C6H2Cl2O4 (space group P21/c) by r²SCAN+D3(BJ) (remark: without LO-TO splitting) → highest-frequency Γ mode without LO–TO splitting 3291 cm^-1
monoclinic Mo$_{5}$Ir$_{3}$Ni$_{2}$ (space group Cm, monoclinic), at 10 GPa by HSE → atomic volume 13.5 Å^3/atom
trigonal Au$_{2}$In$_{2}$Sb (space group P3m1, trigonal), at 3 GPa by GGA-PBEsol → atomic volume 22.9 Å^3/atom
rhombohedral VTe$_{2}$ (space group R3m, rhombohedral), at 0.5 GPa by rev-vdW-DF2 → density of electronic states g(E) within roughly 0.2 eV on either side of the Fermi level 0.506 states/eV per atom, average band velocity magnitude at E$_{F}$ 2.465 10⁵ m/s, spin polarization near E$_{F}$ -47.67 %, largest atomic spin magnetic moment 0.826 μ_B
Ba3Sr3Zn2CdGa3 (space group Imm2) by PET-OMAD-S (machine-learned potential) → bulk modulus B$_{0}$ 28 GPa
Sn5C4O (space group Immm), +3% biaxial strain in the (001) plane, other dimensions held by r²SCAN → average distance from each atom to its closest neighbor 2.388 angstrom, d$_{min}$(C–first shell) 2.361 angstrom, distance from carbon to the furthest atom in its first coordination sphere 2.541 angstrom
Cs2U2O7 (space group C2/m), +2.25% biaxial strain in the (001) plane by GGA-PBEsol → min. optical phonon freq. at Γ (imag. as negative) 38.14 cm^-1, average ε$_{∞}$ 4.051, n$_{avg}$ (long-wavelength limit, mean over directions) 2.013
Cd3Zn5S6Te2 (space group P3m1), +1.6% biaxial strain in the (0001) plane by TPSSh → calculated minimum direct energy gap 1.113 eV
C7H3IN4 (space group P21), at 1.5 GPa by RS-DDH → calculated minimum direct energy gap 4.406 eV
Ag4InGaB2S8 (space group C2) by MACE-MPA-0 (machine-learned potential) → formation energy -0.35 eV atom⁻¹
rhombohedral Pt (space group R-3m, rhombohedral) by GGA-PBEsol → density of electronic states g(E) within roughly 0.2 eV on either side of the Fermi level 1.821 states/eV per atom, average band velocity magnitude at E$_{F}$ 3.547 10⁵ m/s, total energy with respect to the face-centered cubic phase 40.42 meV per atom
Pt4AuNi5 (space group P4/mmm) by DFT-LDA (remark: doubtful) → min. optical phonon freq. at Γ (imag. as negative) 47.67 cm^-1
orthorhombic LiScInAl (space group Pmmm, orthorhombic) by SCAN+rVV10 → formation energy -0.44 eV atom⁻¹
tetragonal Pt$_{2}$Cu$_{3}$ (space group I4/mmm, tetragonal), at the lattice parameters of Au$_{2}$Cu$_{3}$ by r²SCAN → density of electronic states g(E) within roughly 0.2 eV on either side of the Fermi level 0.458 states/eV per atom
triclinic C$_{10}$H$_{6}$Cl$_{2}$N$_{2}$S$_{2}$ (space group P-1, triclinic) by optB88-vdW (remark: doubtful) → reciprocal of the direction-averaged inverse hole effective mass 8.142 m0
tetragonal Sn$_{2}$TiO$_{4}$ (space group P4$_{2}$/mbc, tetragonal), +3% strain along the [110] axis, no transverse cell relaxation by PET-OMAD-S (machine-learned potential) → strain energy per atom 4.545 meV per atom, uniaxial normal stress (compression negative) 3.017 GPa
monoclinic Cu$_{2}$HgPbSe$_{2}$Te$_{2}$ (space group C2, monoclinic), -1% strain applied along the [001] axis by r²SCAN → atomic volume 28.2 Å^3/atom
rhombohedral In$_{3}$Ga$_{4}$P$_{3}$Sb$_{4}$ (space group R3m, rhombohedral), +0.75% strain applied along the [0001] axis by BEEF-vdW → strain energy per atom 0.403 meV per atom, uniaxial normal stress (compression negative) 0.644 GPa
Cu2HgSnSe4 (space group Amm2) by r²SCAN → atomic volume 24.9 Å^3/atom; vs expt.: Cu2HgSnSe4 (I-42m): volume = 24.25 Å³/atom (diffraction)
V2Ir5Mn (space group Amm2) by PET-OMat-S (machine-learned potential) → min. optical phonon freq. at Γ (imag. as negative) 87.28 cm^-1
rhombohedral KCd$_{2}$Hg$_{2}$Sb$_{3}$ (space group R-3m, rhombohedral) by SCAN+rVV10 → density of electronic states g(E) within roughly 0.2 eV on either side of the Fermi level 0.074 states/eV per atom
BaSr3Pd (space group I4mm) by OFR2 → atomic volume 46.2 Å^3/atom
tetragonal La$_{2}$Y$_{2}$O$_{4}$I$_{3}$Br (space group I4mm, tetragonal) by HSE06+D3 → mass density 5.453 g/cm³, average distance from each atom to its closest neighbor 2.645 angstrom, cell length a 5.644 angstrom, c-axis lattice parameter 18.74 angstrom, mean distance between the yttrium site and the 4 closest atoms 2.255 angstrom
tetragonal Pd$_{5}$Sn$_{2}$ (space group P4/mmm, tetragonal) by HSE → formation energy -0.68 eV atom⁻¹
monoclinic C$_{4}$Cl$_{6}$Ge$_{2}$O$_{4}$Ru (space group P2$_{1}$/c, monoclinic), at 2 GPa by r²SCAN+rVV10 → atomic volume 18.9 Å^3/atom; vs expt.: C4Cl6Ge2O4Ru (P21/c) at ambient pressure: volume = 22.58 Å³/atom (diffraction)
rhombohedral VO (space group R-3m, rhombohedral), C2/m before relaxation by PBEsol+DMFT → largest paramagnetic-state d-shell local moment at long times 0.533 μ_B, largest instantaneous d-shell magnetic moment 1.793 μ_B, m*/m$_{band}$ 1.899
tetragonal USnS (space group P4/nmm, tetragonal) by rVV10 → density of electronic states g(E) within roughly 0.2 eV on either side of the Fermi level 1.787 states/eV per atom, spin polarization near E$_{F}$ 86.51 %, largest atomic spin magnetic moment 2.321 μ_B
Ta2B (space group I4/mcm) by r²SCAN-L → density of electronic states g(E) within roughly 0.2 eV on either side of the Fermi level 0.459 states/eV per atom
tetragonal TiIn (space group P4/mmm, tetragonal) by GGA-PBEsol → atomic volume 18.6 Å^3/atom
rhombohedral PbSrPBr (space group R3m, rhombohedral), +0.5% strain applied along the [1-100] axis by HSE → calculated band-gap energy 1.96 eV
Pt2Mo-type VNi$_{2}$ by r²SCAN+rVV10 → calculated band-gap energy 0.00 eV
orthorhombic Fe$_{3}$In$_{2}$B$_{2}$ (space group Cmmm, orthorhombic) by PBEsol+DMFT → largest paramagnetic-state d-shell local moment at long times 1.987 μ_B, largest instantaneous d-shell magnetic moment 2.365 μ_B, m*/m$_{band}$ 3.358